DFT results

CaMn(CO3)2 (space group R-3) by r2SCAN+U → frequency of the lowest-lying optical mode 122 cm⁻¹
antifluorite sodium oxide by DFT (r2SCAN) → bulk modulus B 53 GPa; vs measured: bulk modulus 55.6 GPa (synchrotron powder X-ray diffraction in a diamond anvil cell)
In₂SeS₂ (100) surface (space group I4₁md) by r2SCAN+rVV10 → surface energy 0.58 J m⁻²
PbThTe₃ (space group Fddd), temperature: 300 by derived from AMSET without the carriers' screening of phonons (r2SCAN's bands fitted to HSE06's, with spin-orbit coupling), and from the phonons' Boltzmann equation (r2SCAN) → maximum p-type thermoelectric figure of merit at 600 K (κL scaled from 300 K) 0.47
CrTc₂C₂ (101̄0) surface (space group P6₃/mmc), NM calculation by DFT (PBEsol) → workfunction 4.92 eV
PtAg₃ (space group Pm3̄m), compare: mixture by RPBE against the same mixture relaxed again → energy above the competing-phase mixture (RPBE) 30 meV/atom
TlBi (space group Pmma) by r2SCAN+rVV10 → calculated density 10.91 g/cc, formation energy with respect to competing phases 26 meV/atom, E_coh 2.44 eV atom⁻¹, total DOS at the Fermi energy 0.36 per eV per atom
Mg₁₉BeSe₁₉S (space group R3m), gap: G0W0, wavelength: 589, thickness: 500 by r2SCAN with independent particles and G0W0's gap, at 589 nm → real part of the refractive index at 589 nm (provided the direct gap exceeds the photon energy) 2.38, birefringence Δn at 589 nm for a photon energy below the direct gap 0.013
MnV₅O₁₂ (space group Pm) by r2SCAN+U → shear modulus μ 122 GPa, Young's modulus (Y) 314 GPa
pseudobrookite-type Sc₂TiO₅ by hybrid DFT (HSE06) → calculated band gap 4.92 eV
Hg₃SnO₂F₆ (space group R3̄m) by B3LYP → calculated min. direct gap 2.36 eV, calculated band gap with SOC 2.34 eV, calculated density 7.36 g/cc, formation energy with respect to competing phases 64 meV/atom
PbMnO3 (space group P63mc) by r2SCAN+U → volume per atom 12.2 Å^3/atom
InGa3N4 (space group Pmn21) by Boltzmann equation in r2SCAN → Wigner coherence term as a fraction of the total lattice thermal conductivity at 300 K (r2SCAN, Boltzmann transport) 0.00 %, lattice thermal conductivity anisotropy ratio κ_max/κ_min at 300 K (BTE, r2SCAN) 1.22, lattice thermal conductivity along the least conductive direction at 300 K (BTE, r2SCAN) 67.63 W/m·K, mean ratio of phonon line width to phonon frequency at 300 K (DFT-BTE, r2SCAN) 0.20 %, isotropic average of the lattice thermal conductivity at 300 K at the r2SCAN level 75.6 W/m·K; vs measured: In0.25Ga0.75N (alloy, P63mc): thermal conductivity 2.8 W/(m K) (film, 608 nm, 295 K, time-domain thermoreflectance)
AlSi₂P (space group R3m) by hybrid DFT (HSE06) → volume per atom 20.5 Å^3/atom
TmHO (space group P4̄3m) by hybrid DFT (HSE06) (remark: 4f levels left out) → calculated min. direct gap 4.15 eV, calculated band gap with SOC 4.12 eV
Cs₂K₄Pd₃C₆ (space group P31m) by DFT (r2SCAN) → bulk modulus B 34 GPa
calcium titanate (space group Pca2₁) by DFT (r2SCAN) → r2SCAN-calculated ε_inf 5.30; vs measured: CaTiO3 (Pnma): electronic permittivity 6 (square of refractive index)
BiHgSe (space group P-3m1), (0001) surface by r2SCAN+rVV10 → surface energy 0.17 J m⁻²
trirutile Ta₂VO₆ by r2SCAN+U → formation energy from the elements -3.03 eV atom⁻¹
LuSc₃O₆ (space group Ia3̄) by PBE0 → optical dielectric constant 3.86, lowest zone-centre optical mode frequency 86 cm⁻¹, maximum zone-center phonon frequency with LO-TO splitting 709 cm⁻¹
HfVO₃ (space group Cmcm) by Boltzmann equation in r2SCAN+U → relative contribution of phonon coherences to the lattice thermal conductivity at 300 K (BTE, r2SCAN+U) 1.00 %, average phonon linewidth-to-frequency ratio at 300 K from the Boltzmann transport equation with r2SCAN+U 1.10 %
HfIr (space group Cmcm) by DFT (r2SCAN) → calculated density 17.33 g/cc, formation energy with respect to competing phases 57 meV/atom, E_coh 7.74 eV atom⁻¹, total DOS at the Fermi energy 0.51 per eV per atom
BiMgO(BO₃) (space group Pnma) by hybrid DFT (HSE06) → calculated min. direct gap 4.81 eV, calculated density 6.41 g/cc, formation energy with respect to competing phases 46 meV/atom
SrHgSiS₄ (space group Pnn2) by r2SCAN+rVV10, for one domain at 0 K → absolute c-axis piezoelectric strain coefficient d33 2.6 pC/N